Computed values

TM predicts that C4H6S2 in Fdd2 has a calculated band gap of 3.80 eV. mBJ predicts that GaInO₆Sc₂ in R3, No. 146 has a mean electron effective mass of 0.54 electron masses. When AlNaSe2 (C2/c) is measured, the volume is 24.88 Å³/atom (diffraction). PET-OMat-S+D3(BJ) (machine-learned potential) gives AlNaSe₂ in I-42d, No. 122 (remark: doubtful: it relaxed to a cell whose proportions differ from the given one's by over 8%) a volume of 25.2 Å³ per atom. DFT-r2SCAN predicts that W3As4 in I4/mmm has a formation energy of 0.22 eV per atom.